Computed values

| crystal | space group | case | experiment | theory | remark | highest optical phonon frequency at Γ [cm-1] |
|---|---|---|---|---|---|---|
| hexagonal SnMoS<sub>2</sub>Te<sub>2</sub> | P-6m2 | - | - | rVV10 | without LO-TO splitting | 317 |
| tetragonal KSrZr<sub>2</sub>O<sub>6</sub> | P4/mmm | - | - | PBEsol | without LO-TO splitting | 755 |
| trigonal Ba<sub>3</sub>SrTa<sub>2</sub>O<sub>9</sub> | P-3m1 | (10-10)-plane biaxial strain: +2.4% | - | PET-OMat-S (machine-learned potential) | without LO-TO splitting | 789 |
| Ti2W3S4Se6 | P3m1 | - | - | rVV10 | without LO-TO splitting | 382 |
| monoclinic SrCaN<sub>4</sub> | C2 | -1% [010] uniaxial strain | - | PBEsol | without LO-TO splitting | 1592 |
| Cu3In2GaO6 | C2/m | - | - | PBEsol | without LO-TO splitting | 673 |
| In4AlP2Sb3 | R3m | - | - | PBEsol | without LO-TO splitting | 415 |
| CuGaGe | F-43m | - | - | PET-OMAD-S (machine-learned potential) | without LO-TO splitting | 184 |
| trigonal TlCaRhI<sub>6</sub> | P312 | - | - | r2SCAN | without LO-TO splitting | 194 |
| monoclinic In<sub>3</sub>GaP<sub>3</sub>Bi | Cm | - | - | PBEsol | without LO-TO splitting | 333 |
| c-BN | - | -1.5% [111] uniaxial strain | unstrained BN (zinc blende (cubic), F-43m): highest zone-centre phonon = 1056 cm⁻¹ (Raman scattering) | PBEsol | without LO-TO splitting | 1092 |
| rhombohedral MgBi<sub>2</sub>HfO<sub>6</sub> | R3 | - | - | r2SCAN | without LO-TO splitting | 696 |
| PtAgGa6 | P-6m2 | - | - | PET-OMAD-S (machine-learned potential) | doubtful: it relaxed to a cell whose proportions differ from the given one's by over 8%; without LO-TO splitting | 183 |
| orthorhombic Cd<sub>2</sub>HgS<sub>2</sub>Te | Imm2 | (010)-plane biaxial strain: -1.5% | - | HSE06 | without LO-TO splitting | 278 |
| BaSrPBr | R3m | - | - | PBEsol | without LO-TO splitting | 238 |
| monoclinic ScBiO<sub>3</sub> | Cc | (100)-plane biaxial strain: +3% | - | PBEsol | without LO-TO splitting | 627 |